Task: estimate the MACE-MPA-0 (machine-learned potential) result for monoclinic Al₄Zn₃Mg₃N₈ in C2, #5 (uniaxial strain ε = +1.5% along [010]).
Answer: mean atomic volume 12 Å³ per atom

Task: estimate the SevenNet-l3i5 (machine-learned potential) result for trigonal MnNa₂N₂ in P3̄m1, #164.
Answer: shear modulus (VRH average) 22.54 GPa, VRH-averaged elastic modulus E 59.94 GPa, c11 176.4 GPa, c12 68.35 GPa, c13 20.91 GPa and c33 56.53 GPa

Task: estimate the PBE+rVV10L result for hexagonal PbHgBaSe₃ in P6̄, #174 (at 2 gigapascals).
Answer: mean atomic volume 31 Å³ per atom

Q: What does PBE+U give for rhombohedral TiSc₂SrO₆ in R32, #155 (remark: doubtful)?
A: The hole effective mass (harmonic mean over directions) is 1.638 mₑ.

Q: What does PBEsol give for orthorhombic Ta₂NbTiSi₈ in C222, #21 (-3.6% equibiaxial strain in (010))?
A: The DOS within ~0.4 eV of EF is 0.290 states/eV per atom.

Task: estimate the PBEsol result for orthorhombic ordered In₀.₇₅Ga₀.₂₅ in Cmmm, #65.
Answer: lowest zone-center optical phonon frequency (negative if imaginary) 31.86 1/cm

Q: What does PBE+D3 give for LaCuSTe in P21/c (-1.5% biaxial strain in the (010) plane)?
A: The effective mass of electrons is 0.25 mₑ.

Task: estimate the PET-OMat-S (machine-learned potential) result for orthorhombic NiCoF₄ in Cmmm, #65 (applied [001]–[010] shear of +2.4%).
Answer: strain energy 0.897 meV atom⁻¹ and shearing stress (τ) 1.000 GPa

Task: estimate the PBEsol result for tetragonal PtFe₂Ru in P4/mmm, #123 (+1% equibiaxial strain in (001)).
Answer: DOS within ~0.4 eV of EF 0.993 states/eV per atom, maximum atom-resolved spin moment 2.558 μ_B, strain energy 1.390 meV atom⁻¹ and average of the two in-plane principal stresses (tension taken as positive) 1.984 GPa

Task: estimate the PBE result for Li2AgSn in Fm-3m.
Answer: E_f -0.3 eV per atom

Q: What does MACE-MPA-0 (machine-learned potential) give for trigonal SnGe₄Si in P3m1, #156?
A: The E_f is 0.1 eV per atom.

Task: estimate the PBE result for half-Heusler LuNiSb in F-43m.
Answer: mean atomic volume 21 Å³ per atom
In experiments on it, the volume is 20.04 Å³/atom (diffraction).